Computed values

[PBE] Sc₂InN₃ (scandium indium nitride) [P3̄m1]: orientationally averaged effective hole mass (harmonic average) = 0.414 m₀
[PBE+D3(BJ)] MoNbSe4 [P-6m2], at 6 GPa: DOS within ~0.2 eV of E_F = 0.434 states/eV per atom
[PET-OMat-S+D3(BJ) (machine-learned potential)] trigonal Te, under uniaxial strain of -3% in the [11̄00] direction: mean atomic volume = 32.5 A^3/atom; vs observed: unstrained Te (P3221): volume 33.77 Å³/atom (diffraction)
[rev-vdW-DF2] Cu2SnSiO4 [Cm]: mean atomic volume = 15.3 A^3/atom
[MACE-MPA-0 (machine-learned potential)] Nb₂C (niobium carbide) [P3̄m1], (0001)-plane biaxial strain: +1.6% (remark: without LO-TO splitting): highest-frequency Γ mode without LO–TO splitting = 528 1/cm
[r²SCAN] phenacite-type Ge₃N₄, (0001)-plane biaxial strain: +1.5% (remark: doubtful: it includes the strain energy of another functional's geometry): strain energy E_s = 1.952 meV/atom
[r2SCAN+D4+SOC] Rb₆BiAs (rubidium bismuth arsenide) [P4/mmm], at p = 3 GPa (remark: doubtful): orientationally averaged effective hole mass (harmonic average) = 0.523 m₀
[rev-vdW-DF2] BrCrS [Pmmn], non-spin-polarized: unit-cell edge length a = 3.270 Å, length of lattice vector b = 4.524 Å, c = 7.492 Å, calculated density = 4.913 g/cc, avg. NN distance r_NN = 2.384 Å; vs observed: BrCrS (FeOCl-type layered, Pmmn): a = 3.5, b = 4.78 Å (powder, X-ray pair distribution function refinement, on the paper's own axes); BrCrS (Pmmn): density 4.148 g/cm³ (single crystal, 100 K, X-ray density, single-crystal X-ray diffraction)
[r²SCAN] AuCu3-type Pd₃Y: elastic tensor component C44 = 72.78 GPa, Poisson's ratio (Voigt–Reuss–Hill average) = 0.313, longitudinal sound speed in the polycrystalline material = 4.708 km s⁻¹, transverse wave speed c_T in a polycrystalline solid = 2.456 km s⁻¹, Θ_D (elastic) = 316.8 K; vs observed: Debye temperature 312 K (polycrystal, calorimetric, low-temperature specific heat)
[PBEsol] MgZn3S4 [P3m1], +1% biaxial strain in the (0001) plane: ε_⊥ (normal to the (0001) plane) = -0.680 %
[PBE] AsLi₂O₆Ta [R3], (0001)-plane biaxial strain: +1.2%: unit-cell edge length a = 5.118 Å, c = 13.20 Å, calculated density = 6.083 g/cc, avg. NN distance r_NN = 1.907 Å, minimum distance from Ta to its nearest neighbors = 1.958 Å, longest center-to-vertex distance in the Ta coordination polyhedron = 2.038 Å
[PBE+D3(BJ)] ordered In₀.₅Al₀.₅Sb [P3m1]: mean atomic volume = 32.1 A^3/atom
[LDA] NbSe₂ (niobium selenide), sheet, +1% equibiaxial in-plane strain (remark: without LO-TO splitting): highest-frequency Γ mode without LO–TO splitting = 291 1/cm
[PBE] Fe₂Zn₂C (iron zinc carbide) [Cmcm]: mean atomic volume = 10.9 A^3/atom
[PBEsol] Lu₂Sc₃N₅ (lutetium scandium nitride) [Immm]: calculated density = 7.733 g/cc, avg. NN distance r_NN = 2.261 Å, unit-cell edge length a = 3.225 Å, length of lattice vector b = 4.578 Å, c = 16.14 Å, mean bond length between the Lu site and its 6 nearest neighbours = 2.309 Å
[HSE06] Hf4S7Se [R3m]: calculated electronic band gap = 1.12 eV
[GFN1-xTB (tight binding)] AlP [P-6m2]: Θ_D (elastic) = 425.0 K; vs observed: AlP (F-43m): Debye temperature 687 K (300 K)
[B3LYP] ScN (scandium nitride) [P6₃mc], constrained to the InN lattice: calculated electronic band gap = 4.42 eV; vs observed: unstrained ScN (Fm-3m): band gap 0.9 eV
[HSE06@PBE] rutile F₂Mg, (001)-plane biaxial strain: +1%: calculated minimum vertical band gap = 9.276 eV; vs observed: unstrained F2Mg (P42/mnm): optical gap 11.8 eV (single crystal, approximate one-photon absorption edge)
[PBEsol] LiSbTe₂ [P3̄m1]: calculated electronic band gap = 0.55 eV
[r²SCAN] L12 GaNi₃ (remark: without LO-TO splitting): highest-frequency Γ mode without LO–TO splitting = 288 1/cm
[TPSS] zinc blende CdS, (111)-plane biaxial strain: -3%: mean atomic volume = 25.3 A^3/atom; vs observed: unstrained CdS (F-43m): volume 24.81 Å³/atom (diffraction)
[MACE-MPA-0+D3(BJ) (machine-learned potential)] LaLuO3 [C2/m] (remark: without LO-TO splitting): highest-frequency Γ mode without LO–TO splitting = 556 1/cm
[PBE] GaGe2SbS5, sheet, on the lattice of ScGe2SbS5 (remark: doubtful): electron affinity (EA) = 5.10 eV
[rev-vdW-DF2] Br₂I₂SnSr [R3m]: mean atomic volume = 39.1 A^3/atom
[PBE] BiRuO3 [R3c], +0.5% biaxial strain in the (0001) plane: mean atomic volume = 12.4 A^3/atom
[PET-OMAD-S (machine-learned potential)] GaN (gallium nitride) [P6₃/mmc]: K_0 = 215 GPa; vs observed: GaN (hexagonal): bulk modulus 210 GPa (derived from measured elastic constants, Brillouin scattering)
[HSE06@PBE] K₂Se₅ (potassium selenide) [P2₁2₁2₁]: calculated electronic band gap = 1.78 eV
[r²SCAN] BaGa2H2 [P-3m1], +3% uniaxial strain along [0001], other dimensions held: DOS within ~0.2 eV of E_F = 0.051 states/eV per atom, strain energy E_s = 2.861 meV/atom, σ (uniaxial, tension positive) = 1.910 GPa
[HSE06@PBE] Y₂AlGaO₆ (yttrium aluminum gallium oxide) [R3]: calculated minimum vertical band gap = 5.191 eV
[bond-order (force field)] hexagonal CdTe, Cmc21 symmetry before relaxation: K_0 = 37 GPa; vs observed: CdTe (cubic, F-43m): bulk modulus 42.4 GPa (298 K)
[SevenNet-0 (machine-learned potential)] GeO₆SiSn [P2]: lowest q = 0 optical phonon frequency ν_opt (minus sign if imaginary) = -102.8 1/cm